{"compound": "Mn2CoNi", "space_group": "I-4m2", "method": "DFT-HSE06", "calculated VBM–CBM gap [eV]": 0.0}
{"compound": "TeS2", "space_group": "R-3m, #166", "system": "+2.4% uniaxial strain parallel to [11-20]", "method": "HSE06+D3", "calculated VBM–CBM gap [eV]": 0.6}
{"compound": "VHf2S3Se3", "space_group": "P3m1", "system": "on the lattice of VPt2S3Se3", "method": "DFT-PBEsol", "net magnetic moment μ [μB per atom]": 0.1}
{"compound": "MgZnS2", "space_group": "P3m1", "method": "PBEsol+D3(BJ)", "calculated VBM–CBM gap [eV]": 2.5}
{"compound": "ZnBe3S3Se", "space_group": "R3m, #160", "method": "DFT (LDA)", "formation enthalpy [eV per atom]": -1.0}
{"compound": "Mo-Au compound MoAu2", "space_group": "Fd-3m, #227", "method": "HSEsol+SOC", "DOS near EF (about ±0.2 eV) [states/eV per atom]": 0.919}
{"compound": "Sr-Mg-In-Zn compound SrMgInZn", "space_group": "R3m, #160", "method": "WC", "DOS near EF (about ±0.2 eV) [states/eV per atom]": 0.568, "average Fermi velocity [10⁵ m/s]": 5.048}
{"compound": "Ca2Sr2P2S", "space_group": "I4/mmm, #139", "method": "DFT (LDA)", "remark": "without LO-TO splitting", "highest phonon wavenumber at q = 0 (without LO–TO splitting) [cm^-1]": 487}
{"compound": "ScMn2Si2 (scandium manganese silicide)", "space_group": "I4/mmm, #139", "method": "DFT-r2SCAN", "net magnetic moment μ [μB per atom]": 0.9}
{"compound": "Be4CdTe5 (beryllium cadmium telluride)", "space_group": "I-4m2, #119", "method": "HISS", "frequency of the lowest Γ-point optical mode (negative values denote imaginary frequencies) [cm^-1]": 44.43}
{"compound": "Li2PbSe3 (lithium lead selenide)", "space_group": "Imm2, #44", "method": "B3LYP", "bulk modulus B [GPa]": 24}
{"compound": "CdSrAsI", "space_group": "R-3m, #166", "system": "+1% biaxial strain parallel to (0001)", "method": "r2SCAN+rVV10", "calculated VBM–CBM gap [eV]": 1.0}
{"compound": "K2Cs2OBr2", "space_group": "I4/mmm, #139", "method": "DFT-PBEsol", "harmonic average of the effective mass of holes over crystal directions [m0]": 1.685, "polycrystalline shear modulus in the Voigt-Reuss-Hill approximation [GPa]": 6.14, "E_Hill [GPa]": 16.18, "c11 [GPa]": 33.96, "c12 [GPa]": 9.92}
{"compound": "InGa5Sb6 (indium gallium antimonide)", "space_group": "P3m1, #156", "system": "-3% biaxial strain parallel to (10-10)", "method": "DFT-r2SCAN", "E(ε) − E(0) [meV atom⁻¹]": 19.43, "mean biaxial stress (tension positive) [GPa]": -3.595}
{"compound": "Hf2GaN (hafnium gallium nitride)", "space_group": "P6_3/mmc, #194", "system": "+1% uniaxial strain parallel to [1-100]", "method": "DFT-PBEsol", "frequency of the lowest Γ-point optical mode (negative values denote imaginary frequencies) [cm^-1]": 57.58}
{"compound": "AlB2-type ZrB2", "space_group": "P6/mmm", "experiment": "volume = 10.18 Å³/atom (diffraction)", "method": "BEEF-vdW", "volume per atom [Å³/atom]": 10}
{"compound": "AlTe (aluminum telluride)", "space_group": "Fmm2, #42", "method": "DFT (LDA)", "remark": "doubtful: it includes the strain energy of another functional's geometry", "formation enthalpy [eV per atom]": -0.3}
{"compound": "K2CdSnS4 (potassium cadmium tin sulfide)", "space_group": "I-42m, #121", "system": "+1.5% biaxial strain parallel to (110)", "method": "BLYP", "calculated minimum direct band gap [eV]": 2.163}
{"compound": "AlIn3N4", "space_group": "P-43m", "method": "DFT (LDA)", "remark": "doubtful: it includes the strain energy of another functional's geometry", "formation enthalpy [eV per atom]": -0.5}
{"compound": "In2Au4PBi", "space_group": "I4/mmm, #139", "method": "MVS", "remark": "doubtful", "DOS near EF (about ±0.2 eV) [states/eV per atom]": 0.444}
{"compound": "ordered AgInSe1.5Te0.5", "space_group": "C2, #5", "method": "DFT (LDA)", "remark": "doubtful: it includes the strain energy of another functional's geometry", "formation enthalpy [eV per atom]": -0.3}
{"compound": "Nb2CrCN2", "space_group": "Immm, #71", "system": "-3% biaxial strain parallel to (010)", "method": "DFT-HSE06", "DOS near EF (about ±0.4 eV) [states/eV per atom]": 0.286, "largest atomic spin magnetic moment [Bohr magnetons]": 2.460, "E(ε) − E(0) [meV atom⁻¹]": 45.71, "mean biaxial stress (tension positive) [GPa]": -26.04}
{"compound": "Cd3BeTeS3", "space_group": "R3m, #160", "method": "DFT-r2SCAN", "formation enthalpy [eV per atom]": -0.8}
{"compound": "LaAl2LuO6 (lanthanum aluminum lutetium oxide)", "space_group": "P3m1, #156", "method": "r2SCAN+D3(BJ)", "effective mass of electrons [m0]": 0.40}